Calculated properties

compound, symmetry, system, functional, remark, result, measured
TaPt, "P4/nmm, no. 129", "Pd atom occupying a Pt lattice site (Pd_Pt), 1 in 16", SG4, doubtful: it includes the strain energy of another functional's geometry, substitution energy 0.43 eV, -
Sr₂InRh₃Sn₄, "P4̄m2, no. 115", "neutral vacancy on the Sn sublattice (V_Sn) (site 2 of 3), 30-atom cell", HSE06 hybrid DFT, -, DOS near EF (about ±0.4 eV) 0.478 states/eV per atom, -
Ga₃Al₃Sb₂PAs₃, "Cm, no. 8", "(0 1 0) surface plane, 6.1 Å film", HLE16, -, electron affinity (EA) 5.22 eV, -
AlB2-type VB2, P6/mmm, "(10-11) surface, 11.7 Å film", r2SCAN+D3(BJ)-ATM, -, DOS near EF (about ±0.2 eV) 0.339 states/eV per atom, -
WPt₃Cu₂, "P4/mmm, no. 123", -, PET-OMat-S (machine-learned potential), -, volume 14.4 Å³/atom, -
Hf6C5O, C2/m, "(010) surface, 4.9 Å film", r2SCAN meta-GGA, -, DOS near EF (about ±0.2 eV) 0.606 states/eV per atom, -
MgNi₅P₂, "Immm, no. 71", "(0 1 0) surface plane, 15.9 Å film", r2SCAN meta-GGA, -, mean distance to the closest neighbouring atom 2.229 angstrom; film thickness measured between the outermost atomic centers 14.84 angstrom; shortest nearest-neighbor distance 2.099 angstrom, -
Cu₃Al₅, "C2/m, no. 12", "(1 0 0) surface plane, 4.6 Å film", DFT (PBEsol), -, WF 4.28 eV, -
BiTeS, "C2/m, no. 12", "(1 1 0) surface plane, 4.1 Å film", DFT (PBEsol), doubtful, WF 4.13 eV, -
V₂SeS₃N₆Cl₄, "P1, no. 1", -, rev-vdW-DF2, doubtful, harmonic mean of the directional hole effective masses 4.615 m_e, -
lacunar spinel Mo₄AlS₈, "F4̄3m, no. 216", -, DFT (PBEsol), -, unit-cell parameter a 9.662 angstrom, a = 9.719 Å (diffraction)
Ta₂Nb₄MoC₇, "R3̄m, no. 166", "B atom occupying a C lattice site (B_C) (site 2 of 4), 14.3% B", DFT (PBEsol), -, DOS near EF (about ±0.4 eV) 0.386 states/eV per atom, -